Simulation summary

r²SCAN predicts that K2BeSnF6 (P1, triclinic) has a r2SCAN band gap before spin-orbit correction of 5.19 eV.

r²SCAN gives RbYSe4 (P4/nbm, tetragonal) a r2SCAN band gap before spin-orbit correction of 0.78 eV.

r²SCAN predicts that LaCuSeS (P2_1/c, monoclinic) has a r2SCAN band gap before spin-orbit correction of 1.12 eV.

r²SCAN predicts that ZrGeF6 (Fm-3m) has a r2SCAN band gap before spin-orbit correction of 4.85 eV.

r²SCAN gives TiGeTe6 (C2/m, monoclinic) a r2SCAN band gap before spin-orbit correction of 0.39 eV.

r²SCAN predicts that NaGaCl3 (P2_1/c, monoclinic) has a r2SCAN band gap before spin-orbit correction of 4.54 eV.

r²SCAN gives C8H14N2O5 (Cc, monoclinic) a r2SCAN band gap before spin-orbit correction of 4.65 eV.

r²SCAN predicts that KGa2Cl7 (Pna21) has a r2SCAN band gap before spin-orbit correction of 4.94 eV.

r²SCAN predicts that Ba3CrN4 (Pnma, orthorhombic) has a r2SCAN band gap before spin-orbit correction of 1.91 eV.

r²SCAN gives Cs3K2CeF9 (P-3m1, trigonal) a r2SCAN band gap before spin-orbit correction of 1.68 eV.

r²SCAN predicts that Sn3SbF9 (Pbcm, orthorhombic) has a r2SCAN band gap before spin-orbit correction of 3.90 eV.

r²SCAN gives SrBi2ZrO6 (R3, rhombohedral) a r2SCAN band gap before spin-orbit correction of 3.53 eV.

r²SCAN gives Ra2AgIO6 (Fm-3m, cubic) a r2SCAN band gap before spin-orbit correction of 0.86 eV.

r²SCAN predicts that Ag5Hg4P8Cl5 (C2/m, monoclinic) has a r2SCAN band gap before spin-orbit correction of 1.38 eV.

In experiments on Bi2TeSe2 (alloy, R-3m), the band gap is 0.25 eV (ARPES at 10-80 K). r²SCAN predicts that Bi2TeSe2 (R3m, rhombohedral) has a r2SCAN band gap before spin-orbit correction of 0.65 eV.

r²SCAN gives C26H6F4N4S4 (P-1) a r2SCAN band gap before spin-orbit correction of 0.41 eV.

r²SCAN predicts that GaIrSe3 (P21/m) has a r2SCAN band gap before spin-orbit correction of 0.92 eV.

r²SCAN gives Li2ThSb2 (P-3m1, trigonal) a r2SCAN band gap before spin-orbit correction of 0.84 eV.

r²SCAN gives Ba3SrMo4O16 (P1, triclinic) a r2SCAN band gap before spin-orbit correction of 4.41 eV.

Measurements on ZnIn2S4 (phase not stated) find a band gap of 2.3 eV. r²SCAN predicts that ZIS (P2/m, monoclinic) has a r2SCAN band gap before spin-orbit correction of 2.02 eV.

r²SCAN predicts that Sr2CeN2Cl2 (I4/mmm, tetragonal) has a r2SCAN band gap before spin-orbit correction of 1.60 eV.

r²SCAN gives PbAcCuS3 (P21/m) a r2SCAN band gap before spin-orbit correction of 1.62 eV.

r²SCAN predicts that rubidium trifluoromethoxide (P2_1/c, monoclinic) has a r2SCAN band gap before spin-orbit correction of 7.17 eV.

r²SCAN gives BiGaTe3 (P2_1/m, monoclinic) a r2SCAN band gap before spin-orbit correction of 0.20 eV.